Simulation summary

NbNi$_6$Al [Pm$\bar{3}$m, #221] was studied in DFT-r2SCAN, where its ΔH$_f$ equals -0.36 eV per atom.
EuCuSnGe$_{24}$Si$_{32}$P$_5$ [P1, #1] was studied in DFT-r2SCAN (remark: the magnetic order is undecided), where its magnetic moment equals 0.11 Bohr magnetons per atom.
Within r2SCAN+rVV10, the (01-13) surface of WB2S4 [P3m1] (remark: may be polar) is found to have a surface energy σ of 0.99 J/m².
Within r2SCAN+rVV10, a La$_3$AgSb$_2$Te$_2$(31$\bar{1}$) slab [Cc, #9] is found to have a surface energy σ of 0.90 J/m².
Within r2SCAN+U+rVV10, MgHg$_2$ [P$\bar{3}$m1, #164] is found to have a ΔH$_f$ of -0.12 eV per atom. Experimentally, MgHg2 (I4/mmm) has a formation enthalpy of -60.5 kJ/mol (298 K, Knudsen effusion mass spectrometry).
NbO2F [P3121] was studied in DFT-HSE06, where its computed minimum direct energy gap equals 4.18 eV and its computed band gap with SOC equals 3.99 eV. As measured, NbO2F (ReO3 type, Pm-3m) has an optical gap of 3.1 eV (diffuse reflectance). As measured, NbO2F (alloy, Pm-3m) has a band gap of 3.1 eV (diffuse reflectance).
Within DFT-r2SCAN, CoNi$_2$Cu$_4$ [R$\bar{3}$m, #166] is found to have a ρ$_{calc}$ of 9.24 g/cm^3, an energy above the lowest-energy combination of other phases of 20 meV/atom, an E$_{coh}$ per atom of 4.22 eV per atom and an electronic DOS g(E$_F$) of 0.61 per eV per atom.
Within DFT-r2SCAN, CaTmAu$_2$ [Fm$\bar{3}$m, #225] is found to have a ΔH$_f$ of -0.87 eV per atom.
Within DFT-r2SCAN, LiBaSrBiSe [P6$_3$mc, #186] is found to have a ρ$_{calc}$ of 5.34 g/cm^3, an energy above the lowest-energy combination of other phases of 34 meV/atom and an E$_{coh}$ per atom of 3.58 eV per atom.
Mg$_{15}$GaTe$_{16}$ [C2/m, #12] was studied in DFT-r2SCAN, where its ΔH$_f$ equals -0.98 eV per atom.
an ordered Ba$_{1.5}$Sr$_{0.5}$Ge(100) slab [P2$_1$/m, #11] was studied in DFT-r2SCAN, where its r2SCAN-calculated energy of nondissociative adsorption of NH$_3$ equals -0.58 eV.
a Nb$_4$SiC$_3$ MAX phase(10$\bar{1}$0) slab was studied in DFT-r2SCAN, where its surface energy σ equals 1.99 J/m².
Ni$_4$Hg$_2$Ga$_3$ [I4/mmm, #139] was studied in DFT-r2SCAN, where its ΔH$_f$ equals -0.18 eV per atom.
Zn$_2$Fe$_3$RhO$_8$ [P4$_3$32, #212] was studied in r2SCAN+U (remark: the magnetic order is undecided), where its maximum local magnetic moment equals 4.01 μB, its magnetic polarization J equals 1.16 T and its energetic preference for ferromagnetism over the lowest-lying alternative ordering equals -1 meV per magnetic atom.
Within DFT-r2SCAN, K3Sr2Ca2Bi3F20 [Cmmm] is found to have a ρ$_{calc}$ of 4.89 g/cm^3 and an E$_{coh}$ per atom of 4.51 eV per atom.
Within DFT-r2SCAN, LiIr$_3$Ge$_2$ [Pnma, #62] is found to have an atomic volume of 15.1 Å3/atom.
Ta2FeAl3 [P63/mmc] was studied in DFT-r2SCAN, where its maximum local magnetic moment equals 2.19 μB, its magnetic polarization J equals 0.00 T, its magnitude of the spin polarisation of the Fermi-level density of states equals 0.00 % and its energetic preference for ferromagnetism over the lowest-lying alternative ordering equals -45 meV per magnetic atom.
B2 FeCo [Pm$\bar{3}$m, #221] was studied in OFR2, where its ρ$_{calc}$ equals 8.56 g/cm^3 and its electronic DOS g(E$_F$) equals 0.63 per eV per atom. As measured, FeCo (Pm-3m) has a density of 8.23 g/cm³ (wairauite, calculated from X-ray cell).
Ti$_2$Nb$_3$O$_7$(PO$_4$)$_3$ [P2/c, #13] was studied in DFT-r2SCAN, where its atomic volume equals 11.6 Å3/atom.
Within DFT-r2SCAN, W4BeB4 [Cmcm] (remark: with spin-orbit coupling) is found to have an energy above the lowest-energy combination of other phases of 61 meV/atom.
HfS$_2$ [P6$_3$mc, #186] was studied in r2SCAN+D4, where its ρ$_{calc}$ equals 5.82 g/cm^3 and its energy above the lowest-energy combination of other phases equals -88 meV/atom. In experiments on HfS2 (hexagonal, P-3m1), the density is 6 g/cm³.
Within DFT-r2SCAN, C14 ScFe$_2$ [P6$_3$/mmc, #194] is found to have a ΔH$_f$ of -0.15 eV per atom.
As$_{23}$Te$_2$S$_{24}$Br$_{23}$ [P1, #1] was studied in HSE06+D3, where its computed band gap with SOC equals 1.57 eV, its ρ$_{calc}$ equals 4.32 g/cm^3 and its energy above the lowest-energy combination of other phases equals 18 meV/atom.
LaYGe$_2$O$_7$ [Imma, #74] was studied in G0W0@r2SCAN (with r2SCAN's spin-orbit coupling added), where its computed smallest direct gap from G0W0 with spin-orbit coupling equals 5.32 eV and its computed offset of the smallest direct gap above the band gap in G0W0 with SOC equals 0.23 eV.